Computed values

Task: estimate the HSE06 result for Ca2 In3 Mn1 S8 in R-3m.
Answer: calculated VBM–CBM gap 0.00 eV

Task: estimate the GW (G₀W₀@r2SCAN) result for Ag3 Cu1 Hg2 S8 Si2 in P1 (external pressure of 1 GPa).
Answer: calculated VBM–CBM gap 1.36 eV

Task: estimate the HSE06 result for chalcopyrite AgAlS2 in I-42d.
Answer: calculated VBM–CBM gap 3.17 eV
In the lab, it shows a band gap of 3.13 eV (single crystal, room-temperature gap).

Task: estimate the r²SCAN result for Al4BPAs4 in Imm2 (on the lattice of Ga4BPAs4).
Answer: calculated VBM–CBM gap 0.91 eV

Task: estimate the BEEF-vdW result for Ag1 In2 Na1 Te4 in Amm2 (remark: doubtful: the gap is so narrow that the bands may be crossed or inverted).
Answer: calculated VBM–CBM gap 0.06 eV

Q: What does HSEsol give for Co3GeO4 in I-42m?
A: The calculated VBM–CBM gap is 0.00 eV.

Q: What does r2SCAN+D3(BJ) give for Sn3SSe5 in Cm?
A: The calculated VBM–CBM gap is 0.96 eV.
Measurements on Sn3SSe5 (alloy, P-3m1) find an optical gap of 1.41 eV (300 K, piezoreflectance).

Q: What does r²SCAN give for pyrite IrO2 (external pressure of 5 GPa)?
A: The calculated VBM–CBM gap is 0.00 eV.
In the lab, IrO2 (rutile, P42/mnm) at ambient pressure shows a band gap of 0 eV (metallic, no gap).

Q: What does v2-sregTM give for Cu1 Ni4 Sn1 in C2/m?
A: The calculated VBM–CBM gap is 0.00 eV.

Task: estimate the HSE06+D3(BJ) result for C10H4Cl5NO2S in P-1 (-3% uniaxial strain along [001], other dimensions held).
Answer: calculated VBM–CBM gap 3.23 eV

Task: estimate the HSE06 result for Si2 W1 Zr2 in P4/mbm (+2.4% (001) biaxial strain).
Answer: calculated VBM–CBM gap 0.00 eV

Task: estimate the vdW-DF-C09 result for Nb1 Ni1 in Pmma.
Answer: calculated VBM–CBM gap 0.00 eV

Task: estimate the GW (G₀W₀@r2SCAN) result for GaBr2 in C2/m (at 3 GPa).
Answer: calculated VBM–CBM gap 4.32 eV

Q: What does HSE06 give for Ga3 Ge1 Ni4 in R3?
A: The calculated VBM–CBM gap is 0.00 eV.

Task: estimate the HSE06 result for Cu4 La1 Mg2 Sm1 in P-6m2.
Answer: calculated VBM–CBM gap 0.00 eV

Q: What does vdW-DF2 give for Nb2 Te9 in C2/c?
A: The calculated VBM–CBM gap is 0.48 eV.